{"compound": "Bi2IBr", "space_group": "C2/m", "method": "r2SCAN+rVV10", "calculated band gap [eV]": 0.7, "expt.": "BiBr0.5I0.5 (alloy, C2/m): band gap 0.1 eV (77 K, laser ARPES on cleaved)"}
{"compound": "LiZrRhPt", "space_group": "F4̄3m, No. 216", "method": "DFT (r2SCAN)", "calculated band gap [eV]": 0.0}
{"compound": "NO₂Cl", "space_group": "P2₁, No. 4", "method": "hybrid DFT (HSE06)", "calculated band gap [eV]": 4.7}
{"compound": "LaBiO₂Se", "space_group": "I4mm, No. 107", "method": "DD-r2SCANH with spin-orbit coupling", "calculated band gap [eV]": 2.0}
{"compound": "AgTmGe2S4", "space_group": "Cm", "method": "hybrid DFT (HSE06)", "remark": "4f levels left out", "calculated band gap [eV]": 1.0}
{"compound": "K₂ZnSnSe₄", "space_group": "I4̄, No. 82", "method": "hybrid DFT (HSE06)", "calculated band gap [eV]": 2.3}
{"compound": "Ba₂OTe", "space_group": "P4/nmm, No. 129", "method": "hybrid DFT (HSE06)", "calculated band gap [eV]": 2.6, "expt.": "band gap 2.93 eV (single crystal, optical absorption edge)"}
{"compound": "Y3Pd2Pt4In3", "space_group": "P-3m1", "method": "DFT (PBEsol)", "calculated band gap [eV]": 0.0}
{"compound": "InSbSe2", "space_group": "R-3m", "method": "DFT (r2SCAN)", "calculated band gap [eV]": 0.0}
{"compound": "YGaTeO₆", "space_group": "P312, No. 149", "method": "hybrid DFT (HSE06)", "calculated band gap [eV]": 5.4}
{"compound": "CsInBr₂Cl", "space_group": "I4/mmm, No. 139", "method": "hybrid DFT (HSE06)", "calculated band gap [eV]": 1.4}
{"compound": "NaIrPbH6", "space_group": "P4/nmm", "method": "DD-r2SCANH with spin-orbit coupling", "calculated band gap [eV]": 2.8}
{"compound": "Rb₂AuSb", "space_group": "Cmcm, No. 63", "method": "hybrid DFT (HSE06)", "calculated band gap [eV]": 1.7}
{"compound": "BaPb₂P₂", "space_group": "P3̄m1, No. 164", "method": "r2SCAN+rVV10", "calculated band gap [eV]": 0.4}
{"compound": "6H-SiC", "space_group": "P63mc", "method": "hybrid DFT (HSE06)", "calculated band gap [eV]": 2.9, "expt.": "band gap 3.02 eV (6-layer polytype, an indirect gap, less the exciton's binding energy, at 4.2 K, by photoluminescence)"}
{"compound": "LaAlTeO6", "space_group": "P312", "method": "hybrid DFT (HSE06)", "calculated band gap [eV]": 5.5}
{"compound": "ZnAl₂P₄", "space_group": "Pna2₁, No. 33", "method": "hybrid DFT (HSE06)", "calculated band gap [eV]": 2.4}
{"compound": "K3NbTe3Se", "space_group": "Pnma", "method": "hybrid DFT (HSE06)", "calculated band gap [eV]": 2.0}
{"compound": "SrCO₃", "space_group": "R3m, No. 160", "method": "DFT (r2SCAN)", "calculated band gap [eV]": 5.1}
{"compound": "Cd3S2Br2", "space_group": "R-3m", "method": "HSE06+D3", "calculated band gap [eV]": 2.2}
{"compound": "Rb₂Ti₂O₅", "space_group": "C2/m, No. 12", "method": "hybrid DFT (HSE06)", "calculated band gap [eV]": 5.3}
{"compound": "LaCuAl₄Si₂", "space_group": "P4/mmm, No. 123", "method": "DFT (PBEsol)", "calculated band gap [eV]": 0.0}
{"compound": "zavaritskite (BiOF)", "method": "hybrid DFT (HSE06)", "calculated band gap [eV]": 4.5, "expt.": "band gap 3.93 eV (powder, diffuse reflectance)"}
{"compound": "KLaGeSe4", "space_group": "P21", "method": "hybrid DFT (HSE06)", "calculated band gap [eV]": 2.5}
{"compound": "Zr₃GaH", "space_group": "Pm3̄m, No. 221", "method": "DFT (PBE)", "calculated band gap [eV]": 0.0}
{"compound": "In3TaSe4", "space_group": "I-43m", "method": "HSE06 with spin-orbit coupling", "calculated band gap [eV]": 2.1}
{"compound": "ordered NaBr₀.₅Cl₂.₅", "space_group": "R3̄m, No. 166", "method": "r2SCAN+rVV10", "calculated band gap [eV]": 2.2}
{"compound": "Li2PdCl4", "space_group": "C2/m", "method": "hybrid DFT (HSE06)", "calculated band gap [eV]": 2.4}
{"compound": "TbZnSbO", "space_group": "P4/nmm, No. 129", "method": "hybrid DFT (HSE06)", "remark": "4f levels left out", "calculated band gap [eV]": 0.8}
{"compound": "L12 Pt₃Ge", "method": "DFT (r2SCAN)", "calculated band gap [eV]": 0.0}
{"compound": "NaAgSe", "space_group": "Pnma, No. 62", "method": "hybrid DFT (HSE06)", "calculated band gap [eV]": 0.8}
{"compound": "Tl₃In₂Cl₇", "space_group": "P1̄, No. 2", "method": "optB86b-vdW", "calculated band gap [eV]": 2.1}